Computed values

1. Mg3PdAl3Ge2 [P-62m]: PET-OMat-S (machine-learned potential) ΔEf -0.3 eV atom⁻¹
2. RhNiP [P4/nmm]: DFT-PBEsol ΔEf -0.7 eV atom⁻¹
3. Ca6IrAg5 [Cmmm]: DFT-r2SCAN ΔEf -0.3 eV atom⁻¹
4. 9M-barium iridate: vdW-DF-cx (remark: doubtful: it includes the strain energy of another functional's geometry) ΔEf -1.9 eV atom⁻¹
5. NaGaO2 [Pna21]: r2SCAN+rVV10 ΔEf -2.1 eV atom⁻¹
6. V3C2 [R-3c]: rMS-RPBEl (remark: doubtful: it includes the strain energy of another functional's geometry) ΔEf -0.5 eV atom⁻¹
7. Cs2KRbTe4Se2 [Cm]: optPBE-vdW ΔEf -0.8 eV atom⁻¹
8. Cs2ZnCl3F2 [Amm2]: TM (remark: doubtful: it includes the strain energy of another functional's geometry) ΔEf -1.9 eV atom⁻¹
9. CsTiTeSe [Cc]: DFT-HSE06 ΔEf -1.3 eV atom⁻¹
10. UNI [P4/nmm]: MS1 (remark: doubtful: it includes the strain energy of another functional's geometry) ΔEf -1.2 eV atom⁻¹
11. Y3AuZn2 [P-3m1]: DFT-HSE06 (remark: doubtful: it includes the strain energy of another functional's geometry) ΔEf -0.6 eV atom⁻¹
12. Rb2CaSn2Se4 [C2/m]: LAK (remark: doubtful: it includes the strain energy of another functional's geometry) ΔEf -1.2 eV atom⁻¹
13. Y8InSe4 [I4/m]: PET-OMat-S (machine-learned potential) ΔEf -1.1 eV atom⁻¹
14. D019 MoCo3: DFT-r2SCAN (remark: doubtful: it includes the strain energy of another functional's geometry) ΔEf 0.1 eV atom⁻¹; vs lab value: formation enthalpy = -21.2 kJ/mol (298 K, solid-electrolyte emf data)
15. TiNbAu [P4/nmm]: r2SCAN+SOC (remark: doubtful: it includes the strain energy of another functional's geometry) ΔEf -0.3 eV atom⁻¹
16. BeZnMg6S8 [Amm2]: DFT-HSE06 ΔEf -1.4 eV atom⁻¹
17. FeRu5Sn6 [C2/m]: DFT-HSE06 (remark: doubtful: it includes the strain energy of another functional's geometry) ΔEf -0.2 eV atom⁻¹
18. PtBi2Se [R-3m]: SevenNet-0 (machine-learned potential) (remark: doubtful: it relaxed to a cell whose proportions differ from the given one's by over 8%) ΔEf -0.3 eV atom⁻¹
19. CrCo3Rh5 [Imm2]: MACE-MPA-0 (machine-learned potential) ΔEf 0.0 eV atom⁻¹
20. Zr12PdIn3 [P4/mmm]: BLYP (remark: doubtful: it includes the strain energy of another functional's geometry) ΔEf -0.2 eV atom⁻¹
21. ZrTiB4 [P6/mmm]: DFT-PBEsol ΔEf -1.1 eV atom⁻¹
22. SrPtZn [P63/mmc]: DFT-HSE06 (remark: doubtful: it includes the strain energy of another functional's geometry) ΔEf -0.7 eV atom⁻¹
23. TaRu2In [Fm-3m]: BEEF-vdW ΔEf -0.3 eV atom⁻¹
24. HfRhCoGa [F-43m]: DFT-r2SCAN (remark: doubtful: it includes the strain energy of another functional's geometry) ΔEf -0.7 eV atom⁻¹